First-principles data

| crystal | symmetry | case | experiment | theory | remark | result |
|---|---|---|---|---|---|---|
| Cr₂Te₃ | R-3, #148 | - | Cr2Te3 (P-31c): volume = 24.27 Å³/atom (diffraction) | PET-OMat-S (machine-learned potential) | - | volume per atom 25.3 A^3/atom |
| ordered Al₀.₅Ga₀.₅N(11-20) surface | P3m1, #156 | 4.8 Å thin film | - | DFT (PBE) | - | mean nearest-neighbor separation 1.857 Å; z_max − z_min of the slab's atomic positions 3.317 Å; separation of the closest pair of atoms 1.792 Å |
| MnSeO₃ | Pnma, #62 | - | - | MS2 | not the ground state | calculated band gap E_g 2.00 eV |
| ordered Mg₀.₅Zn₀.₅Se(11-20) surface | R3m, #160 | 4.1 Å thin film | - | DFT (PBEsol) | - | mean nearest-neighbor separation 2.401 Å; z_max − z_min of the slab's atomic positions 2.580 Å; separation of the closest pair of atoms 2.365 Å |
| NiTiS₂ | Imm2, #44 | - | - | MACE-MPA-0 (machine-learned potential) | without LO-TO splitting | highest Γ-point phonon frequency 303 1/cm |
| K2PtCl6-type TiRb₂Cl₆(111) surface | - | 5.9 Å thin film | - | DFT (PBEsol) | - | IP 6.65 eV |
| Li4Mg3Cd | R-3m | - | - | PET-MAD-S 1.6 (machine-learned potential) | - | bulk elastic modulus 29 GPa |
| FeLaSi | P4/nmm, #129 | neutral Fe-site vacancy (VFe), 24-atom simulation cell | - | DFT (PBE) | - | average outward movement of the atoms coordinating the defect site -0.100 Å; greatest distance moved by any host atom 0.133 Å |
| AlIn₂P₂Sb | I4mm, #107 | - | - | DFT (PBE) | - | density of states within about 0.4 eV of the Fermi energy 0.327 states/eV per atom |
| MoTe₂ | - | neutral Mo-site vacancy (VMo) in a sheet, 36-atom simulation cell | - | DFT (LDA) | doubtful | total magnetization of the cell 0.488 μB; largest single-site spin moment (m_max) 0.070 μB |
| WTi | Cmmm, #65 | - | - | DFT (PBEsol) | - | volume per atom 15.6 A^3/atom |
| AlAgCo(11-20) surface | P3m1, #156 | 5.6 Å thin film | - | DFT (PBE) | - | calculated band gap E_g 0.00 eV |
| SiGe7 | Amm2 | C substituting for Ge (site 4 of 5), 1 in 28 | - | DFT (LDA) | doubtful: it includes the strain energy of another functional's geometry | substitution energy 2.29 eV |
| Cd2Mn3Te5 | Cm | Bi substituting for Mn (site 3 of 3), 1 in 9 | - | DFT (PBEsol) | not the ground state | total magnetization of the cell 38.99 μB; largest single-site spin moment (m_max) 4.304 μB |
| stishovite (SiO₂) | - | (001) face, 4.0 Å thin film | SiO2 (amorphous): mean surface energy = 0.26 J/m² (296 K, total surface energy (enthalpy), heat of solution) | rigid-ion Morse (force field) | - | γ_surf 2.76 J m⁻² |
| NbVO₄(100) surface | Imm2, #44 | 7.9 Å thin film | - | DFT (PBEsol) | - | magnetization M 0.33 μ_B/atom |